| Compound | Symmetry | System | Theory | Remark | Result | experiment |
|---|---|---|---|---|---|---|
| tantalum tungsten nitride (TaW2N3) | R32, no. 155 | - | DFT-PBEsol | - | formation energy per atom -0.66 eV/atom | - |
| dinickel germanide (Ni2Ge) | P6_3/mmc, no. 194 | (11-20) slab, slab thickness = 7.9 Å | revPBE | - | electron work function 4.51 eV | - |
| lanthanum yttrium bismuth selenide (LaY2BiSe4) | P4/mmm, no. 123 | - | PET-OMat-S (machine-learned potential) | - | highest phonon frequency at q = 0 for the cell used in the calculation 193.4 1/cm | - |
| SrPbNiWO6 | F-43m, no. 216 | - | DFT-PBEsol | - | formation energy per atom -1.96 eV/atom | - |
| ordered Hf0.5Ti0.5O2 | I-4m2, no. 119 | - | rSCAN | doubtful: it includes the strain energy of another functional's geometry | formation energy per atom -3.63 eV/atom | HfTiO4 (orthorhombic alpha-PbO2 type, disordered, Pbcn): formation enthalpy = -2034 kJ/mol, or -3.513 eV/atom (powder, 298 K, oxide-melt solution calorimetry with tabulated oxide enthalpies) |
| scandium tantalum gallium arsenide (ScTaGa2As2) | F222, no. 22 | (110) slab, slab thickness = 6.6 Å | revPBE | - | calculated electronic band gap 0.00 eV | - |
| Al2Ga2PSb3 | Amm2, no. 38 | neutral P(i), supercell of 32 atoms | DFT (LDA) | doubtful: the moment doesn't fit the electron count, so bands are partly filled on this k-mesh | total spin magnetic moment of the cell 0.852 μB; maximum site-projected spin moment 0.343 μB | - |
| Al2GaBAs4 | P-42m, no. 111 | - | DFT-PBEsol | doubtful | orientationally averaged electronic relative permittivity εr,∞ 12.20; orientationally averaged refractive index in the long-wavelength limit 3.493 | - |